crystal & symmetry & system & theory & remark & result & experimental value \\
\hline
ZrMgO3 & R32 & - & PBEsol+U & - & cell volume per atom 12.4 A^3/atom & - \\
ordered In0.8Ga0.2P0.6As0.4 & R3m & - & r2SCAN meta-GGA & - & hole effective mass (harmonic mean over directions) 0.109 m_e & - \\
Zr2CuP & Amm2 & - & PET-OMat-S (machine-learned potential) & - & cell volume per atom 17.2 A^3/atom & - \\
KRbCl2F2 & Cmcm & - & HSE06 hybrid DFT & - & cell volume per atom 24.4 A^3/atom & - \\
AlMo3Nb2 & R-3m & - & r2SCAN meta-GGA & - & room-temperature resistivity 17.4 micro-ohm cm & - \\
NiCN2 & R-3m & -4.5% (0001) biaxial strain & evGW0@r2SCAN & - & computed VBM–CBM gap 3.06 eV & - \\
PdPt3 & Pm-3m & - & PET-OMat-S (machine-learned potential) & without LO-TO splitting & highest optical phonon frequency at Γ 195 cm⁻¹ & - \\
SnAg4Au & C2/m & - & HSEsol & - & density of states within about 0.2 eV of the Fermi energy 0.235 states/eV per atom & - \\
BeSe & P-3m1 & - & HSE06+BSE & - & ground-state direct-exciton binding energy 0.549 eV; real part of the complex refractive index at 589 nm with excitonic effects 2.491 & - \\
MgTe & R-3m & (0001) biaxial strain, ε∥ = +1%, ε⊥ = 0 & DFT-LDA & - & min. optical phonon freq. at Γ (imag. as negative) 62.96 cm⁻¹ & - \\
Ru2ZnB2 & P4/mbm & - & DFT (PBEsol) & doubtful: the cell is unstable against strain in DFT & elastic modulus C11 300.4 GPa; elastic modulus C12 341.6 GPa; elastic modulus C13 190.0 GPa; elastic modulus C33 520.4 GPa; elastic modulus C44 134.5 GPa & - \\
PbBrI & C2/m & - & rVV10 & - & cell volume per atom 39.2 A^3/atom & - \\
CsGeO6I & P312 & same cell size and shape as RbGeO6I & PBEsol+D3(BJ) & - & min. optical phonon freq. at Γ (imag. as negative) 80.69 cm⁻¹; mean high-frequency relative permittivity 3.344; orientationally averaged refractive index in the long-wavelength limit 1.829; refractive index difference ne − no -0.190 & - \\
Ba3OTe2 & P-3m1 & - & DFT (PBEsol) & - & min. optical phonon freq. at Γ (imag. as negative) -68.41 cm⁻¹; mean high-frequency relative permittivity 6.481; orientationally averaged refractive index in the long-wavelength limit 2.546 & - \\
Mo2WSe2Te4 & P-6m2 & - & optB88-vdW & - & computed Eg (direct) 0.572 eV & - \\
Sb4O4TeS & Cmmm & - & r2SCAN meta-GGA & without LO-TO splitting & highest optical phonon frequency at Γ 435 cm⁻¹ & - \\
ordered Ta0.5Nb1.5Se & P4mm & +3% (001) biaxial strain & vdW-DF-cx & - & cell volume per atom 19.1 A^3/atom & - \\
AlNi & P213 & - & r2SCAN+SOC & - & density of states within about 0.2 eV of the Fermi energy 0.331 states/eV per atom & - \\
Pd3CaGe & P4mm & - & PET-OMat-S (machine-learned potential) & - & G_VRH 32.39 GPa; Young's modulus E in the Hill approximation 87.04 GPa; elastic modulus C11 123.3 GPa; elastic modulus C12 58.67 GPa; elastic modulus C13 83.51 GPa; elastic modulus C33 158.5 GPa & - \\
SnHfPb2O6 & Imm2 & - & RS-DDH+SOC & - & computed Eg (direct) 3.192 eV & - \\
SnNi2In & P4/mmm & - & DFT-LDA & - & cell volume per atom 14.7 A^3/atom & - \\
Ca3SiO & Pm-3m & - & DFT-LDA & - & maximum phonon frequency at Γ (simulation cell) 411.9 cm⁻¹ & - \\
wurtzite InP & P63mc & - & DFT (PBEsol) & - & cell volume per atom 25.4 A^3/atom & InP (F-43m): volume = 25.41 Å³/atom (diffraction) \\
CuAgYSi2 & I-4m2 & - & PET-OMAD-S (machine-learned potential) & without LO-TO splitting & highest optical phonon frequency at Γ 476 cm⁻¹ & - \\
FeTa5 & Cmmm & - & DFT (PBEsol) & - & incompressibility 219 GPa & - \\
PbZnCa & P63mc & 0.5 GPa & HSE06 hybrid DFT & without LO-TO splitting & highest optical phonon frequency at Γ 212 cm⁻¹ & - \\
Ga3Al2AsBi4 & Imm2 & - & r2SCAN+D4 & - & density of states within about 0.2 eV of the Fermi energy 0.032 states/eV per atom & - \\
SnCdAg2STe3 & Cm & - & r2SCAN+rVV10 & - & computed VBM–CBM gap 0.22 eV & - \\
ThLi2GeS4 & P2/m & - & DFT (PBEsol) & - & hole effective mass (harmonic mean over directions) 0.358 m_e; G_VRH 26.36 GPa; Young's modulus E in the Hill approximation 66.88 GPa; maximum phonon frequency at Γ (simulation cell) 304.4 cm⁻¹; Poisson's ratio from the Hill-averaged bulk and shear moduli 0.269; speed of sound (longitudinal, polycrystalline) 4.253 km s⁻¹ & - \\
Ir5TiP & P4/mmm & - & HISS & - & computed VBM–CBM gap 0.00 eV & - \\
monoclinic WZnO4 & - & +2% strain along the [010] axis, no transverse cell relaxation & DFT (PBEsol) & without LO-TO splitting & highest optical phonon frequency at Γ 869 cm⁻¹ & unstrained WZnO4 (wolframite, P2/c): highest zone-centre phonon = 906.9 cm⁻¹ (298 K, highest Raman-active mode, Ag; infrared modes not listed, Raman spectroscopy) \\
MgK2H3F & Immm & (001) biaxial strain, ε∥ = +2%, ε⊥ = 0 & DD-PBE0 & - & computed Eg (direct) 6.678 eV & - \\